Calculated properties

tetragonal VTiO4 in P-42_1m (-1.5% biaxial strain in the (100) plane) was studied in MACE-MPA-0 (machine-learned potential), where its E(ε) − E(0) equals 4.145 meV per atom and its mean in-plane stress σ∥ (positive = tensile) equals -4.134 GPa.
trigonal ordered In0.75Ga0.25N in P3m1 (+3.6% biaxial strain in the (10-10) plane) was studied in GFN1-xTB (tight binding), where its cell volume per atom equals 17 Å³ per atom.
monoclinic MoHfTe4 in Pm was studied in LDA (remark: doubtful: it includes the strain energy of another functional's geometry), where its E_form equals -0.4 eV atom⁻¹.
A two-dimensional crystal of PtWTe4 was studied in PBE, where its mean nearest-neighbor separation equals 2.740 Å, its thickness between the outermost atoms equals 3.896 Å, its lattice parameter a equals 3.626 Å, its b equals 6.306 Å and its mean distance d_avg of the 6 nearest atoms from the Pt site equals 2.796 Å.
orthorhombic ordered Co2Hf0.5Zr0.5Si2 in Cmmm (-1.5% biaxial strain in the (001) plane) was studied in PBEsol, where its cell volume per atom equals 13 Å³ per atom.
Within PBE, a two-dimensional crystal of Bi3Sb3Se2STe6 (+1.5% uniaxial strain in its plane, at right angles to a shortest lattice vector) (remark: doubtful) is found to have an IP of 5.9 eV.
rocksalt indium nitride was studied in r2SCAN (remark: without LO-TO splitting), where its ω_max(Γ) equals 284 cm-1. In the lab, InN (F-43m) shows a highest zone-centre phonon of 457 cm⁻¹ (film, Raman scattering).
Within PBEsol, tetragonal niobium phosphide in I4_1md (-1.5% biaxial strain in the (110) plane) is found to have an E(ε) − E(0) of 10.62 meV per atom and a mean in-plane stress σ∥ (positive = tensile) of -7.332 GPa.